Computed values

compound; space group; system; functional; remark; calculated energy gap [eV]; experimental value
ZrSiO4; P2; on the lattice of TiSiO4; HSEsol; -; 6.52; unstrained ZrSiO4 (I41/amd): band gap 7.1 eV (estimate from synchrotron-excited luminescence spectra)
matlockite-type BaFI; P4/nmm; -; HSE06@PBE; -; 4.99; -
monoclinic Ir3O8Ti; C2/m; +3.6% axial strain in the [010] direction; r2SCAN+rVV10; -; 0.00; -
wurtzite CdS; P63mc; -; MS2; -; 1.52; band gap 2.4 eV (greenockite)
orthorhombic Hf3O8Sn; Amm2; -; r2SCANh; -; 4.66; -
hexagonal CsS3Ta; P63mc; under biaxial strain of +2% in the (0001) plane; HSE06@PBE; -; 1.34; -
TiSiO4; Cmmm; -; GW (G0W0 from PBE); -; 2.71; -
cubic double perovskite Ba2O6TaY; -; -; GW (G0W0 from PBEsol); -; 4.90; band gap 4.6 eV (powder, diffuse reflectance)
MnFeCo2; Imm2; -1.2% biaxial strain in the (001) plane; PBEsol; -; 0.00; -
hexagonal ClCs6ISe2; P-6m2; -; HSE06@PBE; -; 2.56; -
orthorhombic Ni4PtSi10; Immm; -; PBEsol; -; 0.00; -
hexagonal ReSe4Ti; P-6m2; -; vdW-DF-cx; -; 0.00; -
YAl3O6; R3; -3.6% uniaxial strain along [0001]; HSE06@PBE; -; 6.77; -
monoclinic MoSe7TeW3; Pm; under biaxial strain of -1.5% in the (001) plane; PBE+D3(BJ); -; 0.00; -
A-type O3Y2; P-3m1; -; HSE06@PBE; -; 5.92; O3Y2 (Ia-3): band gap 5.6 eV (approximate)
trigonal PbPdPtSb; P3m1; -; PBE; -; 0.00; -
monoclinic Na2Nb4O11; C2/m; -; PBE0; -; 4.97; Na2Nb4O11 (C2/c): band gap 3.6 eV (powder)
monoclinic Re4S3Se5; Cm; -; vdW-DF-cx; -; 0.00; -
SnSiGe2; Cm; +2% biaxial strain in the (001) plane, other dimensions held; r2SCAN; -; 0.24; -
Pd4GeSi; P-6; -2.25% biaxial strain in the (0001) plane, other dimensions held; r2SCAN; -; 0.00; -
InTe; -; isolated sheet, under an in-plane biaxial strain of +0.5%; PBEsol; -; 1.58; -
PbTe; -; isolated sheet; HSE06@PBE; -; 1.45; -
trigonal MoSTe; P-3m1; under biaxial strain of -0.8% in the (0001) plane; PBE+D3(BJ); doubtful: the gap is so narrow that the bands may be crossed or inverted; 0.05; -
monoclinic S2Se2TaTi; C2/m; -; PBE+D3(BJ); -; 0.00; -